DFT results

Crystal, Space group, System, lab value, Theory, Remark, Computed E_g [eV]
HfTiSb, "I4mm, tetragonal", on the lattice of TiNbSb, -, PBEsol, -, 0.0
AuCd-type PtMo, -, "+1% uniaxial strain along [001], other dimensions held", -, LDA (VWN), -, 0.0
Al₂CoTi, "P4/mmm, tetragonal", -, -, HSE06, -, 0.0
CoSrO₆I, "P312, trigonal", -, -, HSE06, doubtful: two programs disagree under PBEsol, 4.4
Cd2Sn2P3Sb, C2, +3% biaxial strain in the (010) plane, -, MGGAC, -, 0.9
K₂HSCl, "P2₁/m, monoclinic", -, -, HSE06, -, 4.7
SrCo2As2, I4/mmm, -, -, BEEF-vdW, -, 0.0
Ta5NbRh2, P-4m2, -, -, PBEsol+DMFT, -, 0.0
cubic MnZrF6, Fm-3m, -, -, PBE0, -, 6.5
ordered AgGa₀.₅Al₀.₅O₂, "Pmma, orthorhombic", -, -, SG4, -, 1.1
AlGaY₃Sb₅, "R3m, rhombohedral", -, -, HSE06, -, 0.8
La₂SeO₅, "Aem2, orthorhombic", at 2 GPa, -, PBEsol+D3(BJ), -, 3.5
Rh₃ScB₂, "P6/mmm, hexagonal", +4.5% shear strain between [0001] and [1-100], -, r²SCAN+SOC, -, 0.0
B5N3PAs, Imm2, +3% biaxial strain in the (100) plane, -, LDA, doubtful: the gap is so narrow that the bands may be crossed or inverted, 0.1
Pb5S4Te, R-3m, +2% biaxial strain in the (11-20) plane, -, HSE06, -, 0.8
TiSnTe4, P3m1, "+1.5% biaxial strain in the (0001) plane, other dimensions held", -, HSE06, -, 0.0
Co₂NiSi₂, "P3m1, trigonal", on the lattice of NiCo2Ge2, -, HSE06, -, 0.0
CuAgZnSiSTe3, P1, -, -, PBEsol, -, 0.3
ZnCdMgO₃, "P3m1, trigonal", -1.5% biaxial strain in the (0001) plane, -, B1WC, -, 1.8
Al₅C₃N, "P6₃mc, hexagonal", "+1% uniaxial strain along [11-20], other dimensions held", "unstrained Al5C3N (alloy, P63/mmc): band gap = 2.2 eV", HSE06, -, 1.7
cesium hydrosulfide, "P2₁/m, monoclinic", "+1% biaxial strain in the (010) plane, other dimensions held", -, HSE06, -, 4.2
InBPAs, "Pmm2, orthorhombic", -, -, HSE06, doubtful, 0.4
ordered Ga₀.₆₂₅Al₀.₃₇₅Sb₀.₅As₀.₅, "Amm2, orthorhombic", "+3% uniaxial strain along [100], other dimensions held", -, SCAN, -, 0.2
YNaSSe, Cmmm, -, -, DD-r²SCANH, -, 3.2
Nb5Ga, P2/m, -1.5% uniaxial strain along [100], -, r²SCAN, -, 0.0
strontium zirconate, "Pnma, orthorhombic", +1% biaxial strain in the (001) plane, -, HISS, -, 6.1
GaNbF6, Fm-3m, -, -, LAK, -, 3.9
NiCu₃, "Pm3̄m, cubic", on the lattice of Cu3Al, "unstrained Cu0.75Ni0.25 (alloy, Fm-3m): band gap = 0 eV (metallic, no gap)", PBEsol, -, 0.0
Pb₅SrTe₆, "C2/m, monoclinic", -, -, B1WC, -, 1.6
TaCoCu4, F-43m, on the lattice of TaIrCu4, -, PBEsol+SOC, -, 0.0
AlTiO₃, "R3̄, rhombohedral", on the lattice of TiRuO3, -, HSE06, doubtful, 2.1
MgZn3Te4, R3m, -, "MgZn3Te4 (alloy, F-43m): band gap = 2.4 eV (UV-vis-NIR transmittance)", vdW-DF-cx+U, -, 1.5